Simulation summary

When fluorite-type Al2Cu is calculated with GGA-PBEsol, the cell volume per atom is 15.7 Å³ per atom. Experimentally, Al2Cu (I4/mcm) has a volume of 14.96 Å³/atom (diffraction).

When the NiAs-type IrSn(10-10) surface (t_film = 3.5 Å) is calculated with r²SCAN, the DOS within ~0.2 eV of EF is 1.006 states/eV per atom.

When HgInGaTe4 in I-4 is calculated with r²SCAN, the E_f is -0.39 eV/atom.

When the WC-type tungsten mononitride(11-20) surface (t_film = 8.5 Å) is calculated with PW91 (remark: doubtful: it includes the strain energy of another functional's geometry), the specific surface energy is 1.78 J/m2.